First-principles data

Within LDA, the (11-20) surface of In2NP in P3m1 (5.7 Å film) (remark: doubtful: it includes the strain energy of another functional's geometry) is found to have a surface energy σ of 0.8 J m⁻².
Within SevenNet-0 (machine-learned potential), a neutral O-site vacancy (next to 2 Al and 1 Sc) in monoclinic ScAl3O6 in Cm (30 atoms per supercell, pure elements as reference) is found to have an E_f of 7.1 eV.
Within PBE, C14 Be2Cr (remark: doubtful) is found to have a near-Fermi-level density of states (DOS, window half-width ≈ 0.4 eV) of 0.374 states/eV per atom.
Within PBEsol, rhombohedral ordered Al0.25Ga0.75As0.25P0.75 in R3m (remark: doubtful) is found to have a mean clamped-ion dielectric constant of 10.55 and an orientationally averaged refractive index in the long-wavelength limit of 3.249.
Within vdW-DF-cx, a neutral In vacancy (site 2 of 4) in In4Se3S in P3m1 (32-atom cell) (remark: doubtful: the moment doesn't fit the electron count, so bands are partly filled on this k-mesh) is found to have a calculated highest occupied to lowest unoccupied eigenvalue gap of 0.000 eV.
Within mBJ, rhombohedral TaNb2N3 in R32 (at a (0001) biaxial strain of -1%) is found to have a calculated highest occupied to lowest unoccupied eigenvalue gap of 0.000 eV.
Within PBEsol, Be2CdZnTe2Se2 in Cm is found to have a D_calc of 5.417 g/cm^3, a mean distance to the closest neighbouring atom of 2.369 Å, a lattice parameter a of 13.49 Å, a cell length b of 4.003 Å, a cell parameter along the c axis of 7.016 Å and a conventional unit-cell parameter β of 99.78 °.
A substitutional Ga impurity at the Sn site (site 2 of 2) in tetragonal HgZn2Sn3P6 in P-4m2 (1 out of 6) was studied in r²SCAN (remark: doubtful), where its total spin moment per cell equals 0.014 μ_B and its maximum spin magnetic moment on a single atom equals 0.001 μ_B.
Within PBE, the (110) face of tetragonal TiTaRu2 in P4/mmm (t_film = 8.8 Å) is found to have a surface energy σ of 2.2 J m⁻².
Experiment gives Ba0.5Sr0.5TiO3 (alloy, Pm-3m) a band gap of 3.46 eV (film, optical absorption edge). A substitutional Ni impurity at the Ti site (site 1 of 2) in rhombohedral ordered Ba0.5Sr0.5TiO3 in R3m (1 out of 8) was studied in r²SCAN, where its calculated maximum gap around the Fermi energy equals 0.847 eV and its calculated highest occupied to lowest unoccupied eigenvalue gap equals 0.755 eV.
Within HSEsol, the (010) face of monoclinic NaLi2Sc3N3Cl3 in Cm (t_film = 10.0 Å) is found to have an electron affinity χ of 1.8 eV.
The (010) face of monoclinic ordered CdS0.6Se0.4 in Cm (t_film = 4.3 Å) was studied in vdW-DF-cx, where its calculated band gap equals 2.2 eV.